Simulation summary

Q: What does DFT (PBE) give for a neutral Te vacancy (site 3 of 3) in a sheet of Ga2TeSe (36-atom cell) (remark: doubtful)?
A: The ionization potential (IP) is 5.3 eV.

Task: estimate the DFT (PBEsol) result for a (11-20)-oriented C2PTa surface (#160) (12.1 Å slab) (remark: doubtful: the cells may differ in a second way, such as a distortion that only some of them made, so their differences needn't come from the stated change).
Answer: surface formation energy 1.1 J m⁻²

Q: What does SevenNet-0 (machine-learned potential) give for TiIn3O6 (R3)?
A: The polycrystalline shear modulus in the Voigt-Reuss-Hill approximation is 44.12 GPa, the Young's modulus (Voigt–Reuss–Hill average) is 119.0 GPa, the highest zone-center phonon frequency of the computed cell is 505.8 cm⁻¹ and the energy of mixing ΔE_mix (reference states: In2O3 and Ti2O3, both in space group R-3c) is 11.27 meV per atom.

Q: What does vdW-DF-cx give for a (001)-oriented MoSi2-type AlAu2 surface (4.4 Å slab) (remark: doubtful)?
A: The average DOS within approximately ±0.2 eV of the Fermi level is 0.364 states/eV per atom.

Experimentally, Si2Ta (P6222) has a formation enthalpy of -28.5 kcal/mol (hexagonal, 298 K).
Task: estimate the r2SCAN meta-GGA result for hexagonal Si2Ta (remark: doubtful: it includes the strain energy of another functional's geometry).
Answer: formation energy -0.4 eV/atom

Q: What does Stillinger-Weber (force field) give for Cd3Hg2STe4 (#8)?
A: The atomic volume is 32 Å³/atom.

Task: estimate the MACE-MPA-0 (machine-learned potential) result for HfZrO4 (Pc).
Answer: formation energy -3.6 eV/atom

In the lab, MgIn (P4/mmm) shows a volume of 23.03 Å³/atom (diffraction).
Q: What does DFT (PBEsol) give for MgIn (R-3m)?
A: The atomic volume is 23 Å³/atom.

Q: What does DFT (PBEsol) give for a neutral Si-on-Sn antisite (site 2 of 4) in Sn2GeSi5 (Cm) (48-atom cell, from the pure elements) (remark: doubtful)?
A: The formation energy E_f is -0.4 eV.

Q: What does DFT (PBEsol) give for a neutral Ga-on-Sb antisite (next to 3 Al and 1 Ga) in GaAlSb2 (P3m1) (36-atom cell, from the pure elements) (remark: doubtful)?
A: The formation energy E_f is 1.5 eV.

Task: estimate the PET-OMat-S+D3(BJ) (machine-learned potential) result for a germanium dopant on a silicon site in β-N4Si3 (1/12 substitution).
Answer: ΔE_sub 2.6 eV

Q: What does DFT (PBE) give for HfN4Nb2Zr (#25)?
A: The average DOS within approximately ±0.4 eV of the Fermi level is 0.361 states/eV per atom.

Task: estimate the PBE+D3(BJ) result for MoNbS8W2 (#187).
Answer: a-axis length 3.187 Å and c-axis lattice parameter 24.04 Å

Q: What does r2SCAN meta-GGA give for the (110) surface of TaVC2 (P4/mmm) (8.6 Å film)?
A: The average DOS within approximately ±0.2 eV of the Fermi level is 0.512 states/eV per atom.

Task: estimate the DFT (PBEsol) result for Ge2PbSi (#156).
Answer: a-axis length 4.163 Å and c-axis lattice parameter 13.86 Å

Task: estimate the PBE+D3(BJ) result for a freestanding sheet of I6PbSn (#146) (1L).
Answer: average nearest-neighbour interatomic distance 2.944 Å, vertical distance between the top and bottom atoms 3.481 Å and a-axis length 7.544 Å